DFT results

| Crystal | Space group | Functional | Remark | Result | lab value |
|---|---|---|---|---|---|
| CsSn$_2$GeSb$_3$ | Pnma | HSE06 | - | theoretical direct band gap 0.79 eV; ρ$_{calc}$ 5.18 g/cm^3; formation energy with respect to competing phases 24 meV per atom | - |
| BaHf(BO$_3$)$_2$ | R-3 | HSE06 | - | theoretical direct band gap 6.60 eV | - |
| ZnSiAs$_2$ | P-4m2 | HSE06 | - | theoretical direct band gap 1.00 eV | ZnSiAs2 (I-42d): smallest direct gap = 2.13 eV (300 K, A transition, electroreflectance) |
| ZrSn$_2$O$_6$ | P-31m | HSE06 | - | theoretical direct band gap 5.02 eV | - |
| GeSiBr | P-3m1 | HSE06 | - | theoretical direct band gap 1.63 eV; theoretical band gap in the presence of spin-orbit coupling 1.54 eV | - |
| ZrSnO$_4$ | Pca2$_1$ | HSE06 | - | theoretical direct band gap 4.66 eV | - |
| LiTaIrGa | F-43m | HSE06 | - | theoretical direct band gap 2.10 eV; theoretical band gap in the presence of spin-orbit coupling 1.39 eV | - |
| Cs$_4$TlInSb$_4$ | Pnma | HSE06 | - | theoretical direct band gap 1.28 eV | - |
| MgGa2SiAs4 | I-42m | r²SCANh | - | theoretical direct band gap 1.69 eV; theoretical band gap in the presence of spin-orbit coupling 1.61 eV; ρ$_{calc}$ 4.44 g/cm^3; formation energy with respect to competing phases 15 meV per atom | - |
| (As$_2$)(As$_4$S$_4$) | P-4m2 | HSE06+D3 | - | theoretical direct band gap 2.06 eV; ρ$_{calc}$ 3.23 g/cm^3; formation energy with respect to competing phases 288 meV per atom | - |
| OF2 | Aea2 | HSEsol | - | theoretical direct band gap 6.43 eV; ρ$_{calc}$ 1.46 g/cm^3; formation energy with respect to competing phases 45 meV per atom | - |
| ScBr$_3$ | R-3c | HSE06 | - | theoretical direct band gap 3.67 eV | ScBr3 (R-3): optical gap = 3.5 eV (p to d band edge, approximate, optical absorption) |
| LiCaPO$_4$ | P6$_3$ | r2SCAN | - | theoretical direct band gap 6.10 eV | - |
| TlBiPo$_2$ | R-3m | HSE06 | - | theoretical direct band gap 0.19 eV | - |
| NH$_4$GeBO$_4$ | Pna2$_1$ | HSE06 | - | theoretical direct band gap 6.33 eV | - |
| Mg$_2$GeTe$_4$ | Pnma | HSE06 | - | theoretical direct band gap 1.26 eV | - |
| Zn$_4$B$_6$O$_{13}$ | I-43m | HSE06 | - | theoretical direct band gap 5.64 eV | band gap = 5.71 eV (UV cutoff edge in transmission) |
| TmOCl | R-3m | HSE06 | 4f levels left out | theoretical direct band gap 6.47 eV | - |
| HfZrTa$_2$O$_9$ | C2/m | HSE06 | - | theoretical direct band gap 4.67 eV; ρ$_{calc}$ 7.00 g/cm^3; formation energy with respect to competing phases 38 meV per atom | - |
| Cs$_2$LiAsO$_3$ | P2$_1$/m | r2SCAN | - | theoretical direct band gap 3.41 eV; theoretical band gap in the presence of spin-orbit coupling 3.39 eV | - |
| KTlRe2O8 | P1 | HSE06 | - | theoretical direct band gap 4.60 eV | - |
| Ca2FePdH6 | C2/m | HSE06 | - | theoretical direct band gap 1.88 eV | - |
| Y$_2$InGa$_3$O$_9$ | P6$_3$cm | r2SCAN | - | theoretical direct band gap 3.17 eV | - |
| Na$_8$CdPdSc$_4$O$_{12}$ | P-1 | HSE06 | - | theoretical direct band gap 3.85 eV; theoretical band gap in the presence of spin-orbit coupling 3.68 eV | - |